Computed values

ordered PdSi2.5Ge0.5P2 in P1 by PBEsol -> calculated bandgap 0.00 eV
CoTaSc2 in Imm2 by PET-OMat-S (machine-learned potential) -> bulk modulus B_0 92 GPa
CuTiB in P-3m1 by TPSS (remark: doubtful: it includes the strain energy of another functional's geometry) -> enthalpy of formation -0.44 eV atom⁻¹
ordered Ba0.5Ca0.5HgBi2 in Imma by PET-OMAD-S (machine-learned potential) -> G_VRH 13.60 GPa, Hill Young's modulus E_H 36.58 GPa, Hill-averaged Poisson ratio 0.345, polycrystalline P-wave velocity 2.405 km/s, transverse elastic wave velocity in the polycrystal 1.170 km/s, Debye temperature from elastic constants 126.6 K
Hg3Pt2Se2Te3 in C2/m by LDA (remark: doubtful: it includes the strain energy of another functional's geometry) -> enthalpy of formation -0.11 eV atom⁻¹
Sn2Rh in Pnma, shear strain of +1.8% between the [001] and [100] directions by MACE-MPA-0 (machine-learned potential) -> total energy per atom referenced to zero strain 0.702 meV per atom, shear stress component 0.606 GPa
Os4LaAs12 in Im-3, pressure: 9 GPa by LDA -> D(E) averaged from about 0.4 eV below to about 0.4 eV above E_F 0.518 states/eV per atom
ordered Cd0.25Zn0.75S0.5Te0.5 in R3m by HSE06 -> calculated smallest direct gap 0.721 eV
ordered Si0.5Ge0.5O2 in P21/c by PBEsol -> electron effective mass 0.36 mₑ
W5Te8 in C2/m by MACE-MPA-0 (machine-learned potential) -> minimum optical phonon frequency ω_min at the Γ point (imaginary modes negative) -29.93 cm^-1
Al4As3Sb in R3m, -2% uniaxial strain along [0001] by HSE06 -> calculated bandgap 1.34 eV
Cu3PtCo3 in Imm2 by v2-sregTM -> calculated bandgap 0.00 eV
CaCuO2 in Cmmm, +1.5% uniaxial strain along [001] by r²SCAN -> calculated bandgap 0.00 eV; vs lab value: unstrained CaCuO2 (P4/mmm): band gap = 1.5 eV
wurtzite ZnSe in P63mc, -2.25% [1-100] uniaxial strain, lateral dimensions fixed by HSE06 -> avg. NN distance r_NN 2.443 angstrom, minimum first-shell coordination distance d_min of Zn 2.443 angstrom, distance from Zn to its farthest first-shell neighbor 2.459 angstrom
FeLaBaAsO6 in Cm by r²SCAN -> mean atomic volume 12.3 Å^3/atom
RbIF6 in R-3m by r²SCAN -> crystal density 3.903 g/cm^3, avg. NN distance r_NN 2.111 angstrom, cell length a 7.851 angstrom, cell parameter along the c axis 7.804 angstrom, average first-shell bond length around the F site 1.992 angstrom
NiIn4Ag in P4/mmm, +1.5% biaxial strain in the (001) plane, other dimensions held by r²SCAN -> avg. NN distance r_NN 2.908 angstrom, minimum first-shell coordination distance d_min of Ag 3.073 angstrom, distance from Ag to its farthest first-shell neighbor 3.164 angstrom
FeB in Pnma, magnetic configuration: parallel by r²SCAN -> maximum site-projected spin moment 2.187 μ_B; vs lab value: FeB (Pnma): ordered moment = 1.1 μB (for Fe, 4 K, magnetisation)
Fe2LaSi2N in Cmmm by MACE-MPA-0 (machine-learned potential) (remark: not the ground state; doubtful) -> Debye temperature from elastic constants 501.9 K
palmierite-type V2Ba3O8, +2% equibiaxial strain in (0001) by PET-OMat-S (machine-learned potential) -> total energy per atom referenced to zero strain 4.320 meV per atom, mean in-plane stress σ_∥ (positive = tensile) 2.022 GPa
NaRhF6 in R-3, +0.5% biaxial strain in the (0001) plane by HSE06 -> maximum site-projected spin moment 1.364 μ_B
TiBaH4 in R-3m by MACE-MPA-0 (machine-learned potential) -> C44 33.03 GPa, Hill-averaged Poisson ratio 0.252, polycrystalline P-wave velocity 4.059 km/s, transverse elastic wave velocity in the polycrystal 2.339 km/s, Debye temperature from elastic constants 337.8 K
Ta3NbO10 in Cm, -1.6% biaxial strain in the (001) plane by r²SCAN -> total energy per atom referenced to zero strain 11.21 meV per atom, mean in-plane stress σ_∥ (positive = tensile) -7.259 GPa
BaSrZrTiO6 in F-43m, +4.5% uniaxial strain along [001] by HSE06 -> calculated bandgap 3.72 eV
Cu3MoTi3 in R3m by PBEsol -> mean atomic volume 14.3 Å^3/atom
ordered Sn0.5Ge0.5InP2 in Fmm2, -3% equibiaxial strain in (001) by r²SCAN -> D(E) averaged from about 0.2 eV below to about 0.2 eV above E_F 0.131 states/eV per atom, total energy per atom referenced to zero strain 15.14 meV per atom, mean in-plane stress σ_∥ (positive = tensile) -3.327 GPa
Pt3NiO8 in P-3m1, +1.5% equibiaxial strain in (0001) by r2SCAN+rVV10 -> mean atomic volume 11.1 Å^3/atom
Pb2In2S3Po2 in P-3m1, +2.4% biaxial strain in the (0001) plane by r2SCAN+rVV10 -> lattice strain perpendicular to the (0001) planes -2.515 %
Ga4BPAs4 in Imm2 by r²SCAN -> cell length a 3.822 angstrom, cell parameter along the b axis 3.837 angstrom, cell parameter along the c axis 27.68 angstrom, crystal density 5.076 g/cm^3, avg. NN distance r_NN 2.341 angstrom
ZrI2 in P-3m1 by HSE06+D3(BJ) (remark: doubtful: it includes the strain energy of another functional's geometry) -> enthalpy of formation -1.20 eV atom⁻¹; vs lab value: ZrI2 (phase not stated): formation enthalpy = -259 kJ/mol (298 K)
Ni2Ag3F7 in I4/mmm, pressure: 16 GPa by r²SCAN -> maximum site-projected spin moment 1.768 μ_B
CdCr2C in R3m by HISS (remark: doubtful: the cell isn't fully relaxed) -> mean atomic volume 13.2 Å^3/atom